First-principles data

We ran DFT-PBEsol on V_C^× in dolomite CaMgC2O6 (#148) (supercell size: 40 atoms) and found that its average outward relaxation of the first-neighbor shell around the defect is -0.232 Å and its maximum atomic displacement in the host lattice is 0.371 Å. When the alpha-cristobalite silica(100) surface (#92) (t_film = 7.6 Å) is calculated with optB86b-vdW, the electron affinity χ is 2.75 eV. As measured, SiO2 (amorphous) has an electron affinity of 0.9 eV (300 K, approximate). We ran DFT-PBE on BaSrHf2O6 (#65) and found that its crystal density is 7.755 g/cm^3, its mean nearest-neighbour (NN) spacing is 2.231 Å, its cell parameter a is 8.299 Å, its cell length b is 8.345 Å, its unit-cell edge length c is 4.192 Å and its mean interatomic distance between hafnium and its 6 nearest neighbouring atoms is 2.096 Å. When a nanosheet of BiSb3Se2Te4 is calculated with HSEsol, the calculated largest spacing between adjacent energy levels near the Fermi level is 0.987 eV and the calculated energy gap between occupied and unoccupied states is 0.987 eV. When the (010) surface of MgZn2O3 (Imm2) (4.8 Å film) is calculated with MACE-MPA-0 (machine-learned potential), the specific surface energy is 0.99 J/m^2. We ran DFT-PBEsol on the Hf2TiC3(001) surface (#71) (t_film = 14.3 Å) and found that its specific surface energy is 3.82 J/m^2. We ran DFT-PBEsol on ferroelectric lithium niobate (#161) and found that its calculated largest spacing between adjacent energy levels near the Fermi level is 3.498 eV and its calculated energy gap between occupied and unoccupied states is 3.498 eV. Measurements on it find a band gap of 4.0 eV (approximate). We ran DFT-PBE on a neutral O vacancy (3-fold site) in M-YTaO4 (C2/c) (24-atom cell) and found that its calculated largest spacing between adjacent energy levels near the Fermi level is 2.625 eV and its calculated energy gap between occupied and unoccupied states is 1.275 eV. Experiment gives undoped YTaO4 (C2/c) a band gap of 5.0 eV (transmittance). We ran r2SCAN+D3(BJ) on O1-cobalt dioxide (#164) and found that its volume is 9.6 A^3/atom. When CoO2 (Cm) is measured, the volume is 10.12 Å³/atom (diffraction). We ran PET-OMat-S (machine-learned potential) on Pb5S4Te (#12) and found that its volume is 28.7 A^3/atom. When S_O (site 2 of 6) in Ga3AlO6 (#8) (site fraction 1/18) is calculated with PBE+D3 (remark: doubtful: it includes the strain energy of another functional's geometry), the substitution energy is 4.06 eV. When Si3C5 (#156) is calculated with DFT-PBEsol (remark: doubtful: it includes the strain energy of another functional's geometry), the mixing energy relative to C and Si in the P63/mmc structure is 218.9 meV/atom. When the Ga3AlN4(010) surface (#8) (t_film = 6.3 Å) is calculated with DFT (LDA), the calculated minimum direct band gap is 2.162 eV. As measured, Ga3AlN4 (alloy, P63mc) has a band gap of 3.95 eV (film, 106 nm, 300 K, spectroscopic ellipsometry). When Cd2Zn2SeS3 (#42) is calculated with Stillinger-Weber (force field), the volume is 23.0 A^3/atom. When the TiNbGeSi3(100) surface (#5) (t_film = 8.4 Å) is calculated with DFT-PBE, the calculated bandgap is 0.00 eV. We ran DFT-PBEsol on the (11-20) surface of CuPt-ordered Ga2PAs (R3m) (3.9 Å film) and found that its specific surface energy is 0.61 J/m^2. When the (001) surface of TaW2 (Fmmm) (20.3 Å film) is calculated with rev-vdW-DF2 (remark: doubtful: it includes the strain energy of another functional's geometry), the specific surface energy is 3.48 J/m^2. When the orthorhombic iron tetraboride(010) surface (t_film = 10.5 Å) is calculated with DFT-PBEsol, the density of electronic states g(E) within roughly 0.2 eV on either side of the Fermi level is 0.312 states/eV per atom. We ran WC on SrCd2P2 (#164) (remark: doubtful: it includes the strain energy of another functional's geometry) and found that its formation enthalpy is -0.61 eV atom⁻¹. We ran WC on MoAlSi (#153) and found that its density of electronic states g(E) within roughly 0.4 eV on either side of the Fermi level is 0.448 states/eV per atom. When the (110) facet of GaAs (gallium arsenide) (t_film = 6.0 Å) is calculated with PW91, the electron affinity χ is 4.67 eV. When it is measured, the electron affinity is 4.07 eV (single crystal, (110) face, photoelectric threshold minus gap). When a nanosheet of 3R-tantalum disulfide (#160) (1L nanosheet) is calculated with DFT (LDA), the work function φ is 6.15 eV. Experimentally, TaS2 (P63/mmc) has a work function of 5.6 eV. When Ga_Sn in SnGe (#166) (site fraction 1/14) is calculated with DFT (r2SCAN), the density of electronic states g(E) within roughly 0.4 eV on either side of the Fermi level is 0.173 states/eV per atom. We ran MACE-MPA-0 (machine-learned potential) on Tl substituting for Pb in PbSO3 (P21/m) (1 in 6) and found that its substitution energy is 0.97 eV. When Au5Sn (R32) is calculated with DFT-PBE (remark: doubtful), the density of electronic states g(E) within roughly 0.4 eV on either side of the Fermi level is 0.245 states/eV per atom. When Zn4TeSSe2 (#6) is calculated with PW91, the conduction-band effective mass is 0.11 m₀. When the alpha-PbO2-type titanium dioxide(010) surface (t_film = 8.2 Å) is calculated with DFT-PBEsol, the electron affinity χ is 4.55 eV. Experimentally, TiO2 (phase not stated) has an electron affinity of 4.1 eV. When O_N in Ge3N4 (germanium nitride) (#220) (site fraction 1/16) is calculated with MACE-MPA-0+D3(BJ) (machine-learned potential), the substitution energy is -1.83 eV. We ran DFT-PBEsol on Sn2GeSiO8 (#44) and found that its cell parameter a is 6.437 Å, its cell length b is 6.470 Å, its unit-cell edge length c is 5.999 Å, its crystal density is 6.196 g/cm^3, its mean nearest-neighbour (NN) spacing is 1.861 Å and its mean interatomic distance between tin and its 6 nearest neighbouring atoms is 2.040 Å. When the (100) facet of ZrO2 (zirconia) (#137) (t_film = 5.4 Å) is calculated with PET-OMAD-S (machine-learned potential), the specific surface energy is 1.77 J/m^2. In the lab, ZrO2 (tetragonal, P42/nmc) shows a mean surface energy of 0.9 J/m² (nanostructure, surface enthalpy, nanocrystalline samples, area from XRD crystallite size, oxide melt solution calorimetry). When Sb_Sn in SnSi7 (#146) (site fraction 1/4) is calculated with DFT (r2SCAN), the substitution energy is 0.28 eV. We ran PET-MAD-S 1.6+D3(BJ) (machine-learned potential) on the (010) surface of PtPdTe4 (P21/c) (6.8 Å film) and found that its specific surface energy is 0.37 J/m^2.